r²SCAN predicts that monoclinic LaPO4 (on the r2SCAN+D4 structure) has an ε_∞ of 3.35.
r²SCAN predicts that beta-Na2S2 has a unit-cell parameter a of 4.457 Å and a c of 10.214 Å. Experiment gives it a = 4.494, c = 10.228 Å (X-ray rotation and powder photographs).
B3LYP predicts that B6P (space group R-3m) (on the r2SCAN structure) has a calculated lowest direct bandgap of 4.06 eV.
r²SCAN gives MnIrSn (space group F-43m) a unit-cell parameter a of 6.141 Å. In the lab, it shows a = 6.182 Å (diffraction).
vdW-DF2 predicts that B1 ZrN has a shear modulus (isotropic average) of 128 GPa, a tensile modulus (isotropic) of 321 GPa, an aggregate Poisson's ratio of 0.257, an elastic constant C11 of 446 GPa, an elastic constant C12 of 107 GPa and an elastic constant C13 of 107 GPa. In experiments on it, the shear modulus is 160 GPa, the Young's modulus is 510 GPa (fcc), the Poisson's ratio is 0.22 (sound velocity), the C11 is 471 GPa (295 K, neutron scattering) and the C12 is 88 GPa (rock salt).
vdW-DF3-opt2 predicts that Mn3Si (space group Fm-3m) has a spin moment per Mn atom of 2.02 μB. Experimentally, Mn3Si (Fm-3m) has an ordered moment of 1.72 μB (D0_3, for Mn, 4.2 K, C site).
revPBE+D3 predicts that Li2In2GeSe6 (space group Cc) has a formation energy per atom of -0.68 eV per atom.
r²SCAN0 gives antifluorite K2Se (space group Fm-3m) a formation energy per atom of -1.34 eV per atom. Experiment gives it a formation enthalpy of -373 kJ/mol (CaF2 structure (C1), 298 K).
PBE+D3 predicts that CsCl-type CsI (space group Pm-3m) has an ε_∞ of 3.36. As measured, it has an electronic permittivity of 3.09 (298 K).
RPA gives B11 ZrAg (space group P4/nmm) (on the r2SCAN structure) a cohesive energy of 4.46 eV per atom.
r²SCAN+D4 predicts that Ba2B10O17 (space group P-1) has a unit-cell parameter a of 6.706 Å, a cell parameter along the b axis of 9.826 Å, a c of 9.972 Å, an angle between the b and c axes of 77.04 degrees, a lattice angle β of 83.38 degrees and an angle between the a and b axes of 73.56 degrees.
an optimally tuned hybrid with spin-orbit coupling gives zinc-blende InP (on the r2SCAN+rVV10 structure) a calculated E_gap of 1.39 eV. In experiments on it, the band gap is 1.35 eV (300 K).
B3LYP gives Li2GeO3 (space group Cmc21) (remark: of the electrons alone, at long wavelengths) a real part of the refractive index of 1.66 and an optical anisotropy Δn of 0.0320. Measurements on it find a refractive index of 1.73 (orthorhombic, at 589 nm).
revTPSS predicts that Ta4AlC3 (space group P63/mmc) has a shear modulus (isotropic average) of 161 GPa, a tensile modulus (isotropic) of 398 GPa, an aggregate Poisson's ratio of 0.234, an elastic constant C11 of 465 GPa, an elastic constant C12 of 156 GPa and an elastic constant C13 of 154 GPa. Measurements on Ta4AlC3 (P63/mmc) find a shear modulus of 132 GPa, a Young's modulus of 324 GPa (β, 413 MAX phase) and a Poisson's ratio of 0.23 (β).
optB86b-vdW predicts that Na3Li(SO4)2·6H2O (space group R3c) has a formation energy per atom of -1.43 eV per atom.
B3LYP predicts that BaMn2As2 (space group I4/mmm) (remark: in its own antiferromagnetic order) has a net magnetic moment μ of 0.00 μ_B/atom.
HSEsol gives C15 ZrCr2 (space group Fd-3m) (remark: in its own antiferromagnetic order) a net magnetic moment μ of 0.00 μ_B/atom.
BEEF-vdW predicts that barringerite (Fe2P) has a bulk elastic modulus of 214 GPa. In experiments on it, the bulk modulus is 165 GPa (powder).
LDA predicts that LuNi2B2C (space group I4/mmm) has a formation energy per atom of -0.56 eV per atom.
GGA-PBE gives ZnSb2O6 (space group P42/mnm) a unit-cell parameter a of 4.757 Å and a c of 9.424 Å. Measurements on it find a = 4.66, c = 9.24 Å (tetragonal).
r²SCAN predicts that zinc-blende BAs has an ε_∞ of 9.32.
BLYP gives cubic Cs2AgBiCl6 a V/N of 35.1 Å³/atom. In experiments on it, the volume is 31.43 Å³/atom (293 K, diffraction).
PBE+D3 gives orthorhombic I (space group Cmce) a unit-cell parameter a of 7.347 Å, a cell parameter along the b axis of 4.484 Å and a c of 9.647 Å. In experiments on it, a = 7.27, b = 4.79, c = 9.793 Å (diffraction, on the paper's own axes).
G0W0 from HSE06 predicts that CsCl-type CsBr (space group Pm-3m) (on the r2SCAN+rVV10 structure) has a calculated lowest direct bandgap of 7.57 eV. As measured, it has a band gap of 7.3 eV.